DFT results

| compound | space group | functional | shear modulus of elasticity [GPa] | elastic modulus [GPa] | Poisson coefficient | ρ [g/cc] | bulk modulus B [GPa] | universal anisotropy index A^U | expt. |
|---|---|---|---|---|---|---|---|---|---|
| Ta₂PtS₇ | C2/m | r2SCAN+rVV10 | 25.5 | 62.6 | 0.23 | 6.59 | 29.3 | 5.5 | - |
| Y₂FeNi | Amm2 | r2SCAN meta-GGA | 29.2 | 76.9 | 0.32 | 5.69 | 69.1 | 0.81 | - |
| Ca₄Au₃In | Pmmm | r2SCAN meta-GGA | 23.5 | 61.1 | 0.30 | 7.31 | 50.7 | 0.33 | - |
| RbClO3 | R3m | r2SCAN meta-GGA | 11.5 | 29.1 | 0.26 | 3.24 | 19.4 | 0.72 | density 3.19 g/cm³ (hexagonal) |
| La₃Se₂S | P3̄m1 | r2SCAN+rVV10 | 37.0 | 96.1 | 0.30 | 6.19 | 79.5 | 3.3 | - |
| V₃Ru₄Ga | Pmmm | r2SCAN meta-GGA | 114 | 297 | 0.30 | 9.73 | 251 | 0.01 | - |
| SrAgF₄ | C2/m | r2SCAN meta-GGA | 25.6 | 65.9 | 0.28 | 4.85 | 49.3 | 0.48 | - |
| DyZnAl | P6₃/mmc | r2SCAN meta-GGA | 59.8 | 143 | 0.19 | 6.90 | 74.7 | 0.52 | - |
| CaV₂O₆ | C222 | r2SCAN meta-GGA | 20.9 | 55.3 | 0.32 | 3.22 | 49.9 | 0.98 | CaV2O6 (C2/m): bulk modulus 49.1 GPa (powder, high-pressure synchrotron X-ray diffraction) |
| Nb₄InC₂P | P6̄m2 | r2SCAN meta-GGA | 110 | 277 | 0.25 | 7.60 | 187 | 0.31 | - |
| LaScZnAl | F4̄3m | r2SCAN meta-GGA | 38.6 | 95.7 | 0.24 | 4.94 | 61.8 | 1.4 | - |
| Sc3Te2Se2 | C2/m | r2SCAN+rVV10 | 35.0 | 85.7 | 0.22 | 5.08 | 51.5 | 0.44 | - |
| Ca₂ZnSi₃ | Fmmm | r2SCAN meta-GGA | 49.5 | 119 | 0.21 | 3.08 | 63.3 | 0.39 | - |
| V2Rh9Pt | P4/mmm | r2SCAN meta-GGA | 153 | 387 | 0.27 | 12.4 | 276 | 0.39 | - |
| MnPd2 | C2/m | r2SCAN meta-GGA | 59.4 | 158 | 0.33 | 9.96 | 152 | 1.2 | - |
| α-VO(SO₄) | P4/n | r2SCAN+U+rVV10 | 57.2 | 131 | 0.15 | 3.52 | 52.7 | 1.9 | density 3.36 g/cm³ (α, powder, X-ray density) |